Computed values

r²SCAN+rVV10 predicts that NaAlSiSe4 (space group I222) has a computed direct gap Eg^dir of 2.53 eV.
hybrid DFT (HSE06) predicts that NaCrSe₂ (space group R-3m, No. 166) has a computed direct gap Eg^dir of 2.07 eV.
hybrid DFT (HSE06) predicts that Cs₂BrClF₂ (space group I4mm, No. 107) has a computed direct gap Eg^dir of 4.35 eV.
hybrid DFT (HSE06) gives ZnTi₂SnO₆ (space group P-3, No. 147) a computed direct gap Eg^dir of 3.34 eV and a computed band gap including spin-orbit coupling of 2.83 eV.
hybrid DFT (HSE06) gives Rb₂W₃O₉(TeO₃) (space group P31c, No. 159) a computed direct gap Eg^dir of 4.12 eV.
Measurements on Nb2O5 (C2/c) find a density of 5.29 g/cm³ (B, X-ray). Measurements on Nb2O5 (orthorhombic T-phase, Pbam) find a band gap of 3.42 eV (powder, UV-vis spectroscopy). hybrid DFT (HSE06) gives B-niobium pentoxide (space group C2/c, No. 15) a computed direct gap Eg^dir of 4.27 eV, a ρ_calc of 5.24 g/cm3 and an energy relative to competing phases of 20 meV atom⁻¹.
hybrid DFT (HSE06) gives CsBi(SO₄)₂ (space group P321, No. 150) a computed direct gap Eg^dir of 5.93 eV.
As measured, BiOBr (P4/nmm) has a smallest direct gap of 3.0 eV (293 K, optical absorption), a band gap of 2.7 eV (matlockite, approximate value) and a density of 8.08 g/cm³ (tetragonal, 298 K). hybrid DFT (HSE06) gives PbFCl-type bismuth oxybromide a computed direct gap Eg^dir of 3.74 eV, a computed band gap including spin-orbit coupling of 2.91 eV, a ρ_calc of 7.24 g/cm3 and an energy relative to competing phases of -51 meV atom⁻¹.
hybrid DFT (HSE06) gives lanthanum zirconate pyrochlore a computed direct gap Eg^dir of 5.60 eV.
hybrid DFT (HSE06) predicts that NaBeH₃ (space group P2₁2₁2₁, No. 19) has a computed direct gap Eg^dir of 6.48 eV, a ρ_calc of 1.14 g/cm3 and an energy relative to competing phases of -23 meV atom⁻¹.
r²SCAN+rVV10 gives NaLi3Ta4O12 (space group Im-3) a computed direct gap Eg^dir of 3.67 eV.
hybrid DFT (HSE06) gives PbSnS₂ (space group Pmc2₁, No. 26) a computed direct gap Eg^dir of 1.58 eV.
hybrid DFT (HSE06) predicts that InGa₂Se₃ (space group Cm, No. 8) has a computed direct gap Eg^dir of 1.51 eV.
Measurements on CuGe2P3 (E1, F-43m) find an optical gap of 0.9 eV (powder, 300 K, diffuse reflection). hybrid DFT (HSE06) predicts that CuGe₂P₃ (space group Cc, No. 9) has a computed direct gap Eg^dir of 1.13 eV.
HSE06+D3 predicts that PbHgS2 (space group P3m1) has a computed direct gap Eg^dir of 1.38 eV, a ρ_calc of 7.66 g/cm3 and an energy relative to competing phases of 51 meV atom⁻¹.
hybrid DFT (HSE06) gives Li₂ZrTeO₆ (space group R3, No. 146) a computed direct gap Eg^dir of 5.34 eV, a ρ_calc of 5.13 g/cm3 and an energy relative to competing phases of 1 meV atom⁻¹.
r²SCAN+rVV10 gives RbBiZnTe₃ (space group Cmcm, No. 63) a computed direct gap Eg^dir of 0.86 eV.
r²SCAN+rVV10 gives BaSrTa2O7 (space group Immm) a computed direct gap Eg^dir of 3.20 eV.
hybrid DFT (HSE06) gives ordered In₁.₅Al₀.₅O₃ (space group R3, No. 146) a computed direct gap Eg^dir of 3.49 eV.
hybrid DFT (HSE06) predicts that Ac₂O₂Te (space group I4/mmm, No. 139) has a computed direct gap Eg^dir of 3.07 eV.
r²SCANh predicts that Tl₂CdAs₂Te₅ (space group P3m1, No. 156) has a computed direct gap Eg^dir of 0.94 eV and a ρ_calc of 6.84 g/cm3.
hybrid DFT (HSE06) predicts that RbInZrBr6 (space group R3) has a computed direct gap Eg^dir of 3.40 eV.
hybrid DFT (HSE06) predicts that Rb2CuTaSe4 (space group Fddd) has a computed direct gap Eg^dir of 3.07 eV.
hybrid DFT (HSE06) predicts that CsRbPdC₂ (space group P3m1, No. 156) has a computed direct gap Eg^dir of 2.56 eV.
hybrid DFT (HSE06) gives Zn₂As₃Br (space group C2/c, No. 15) a computed direct gap Eg^dir of 2.33 eV, a ρ_calc of 5.24 g/cm3 and an energy relative to competing phases of 41 meV atom⁻¹.
When PbS (phase not stated) is measured, the band gap is 0.41 eV (bulk value). When PbS (rocksalt, Fm-3m) is measured, the smallest direct gap is 0.41 eV (300 K, direct). hybrid DFT (HSE06) predicts that PbS (space group Pnma) has a computed direct gap Eg^dir of 1.75 eV and a computed band gap including spin-orbit coupling of 1.32 eV.
DFT (r2SCAN) predicts that Rb₂NbO₃F (space group Cm, No. 8) has a computed direct gap Eg^dir of 3.26 eV.
r²SCAN+rVV10 predicts that ordered Na₀.₅Li₁.₅ZnCl₄ (space group R-3m, No. 166) has a computed direct gap Eg^dir of 4.86 eV.
DFT (r2SCAN) predicts that CuNi3O4 (space group Cmmm) has a computed direct gap Eg^dir of 0.62 eV.
hybrid DFT (HSE06) predicts that TlCuSn4Te5 (space group I-4) has a computed direct gap Eg^dir of 0.66 eV.
DFT (r2SCAN) gives barium dititanate (space group Cmmm, No. 65) a computed direct gap Eg^dir of 2.09 eV.
hybrid DFT (HSE06) predicts that LaGe2O5F (space group Cm) has a computed direct gap Eg^dir of 6.13 eV.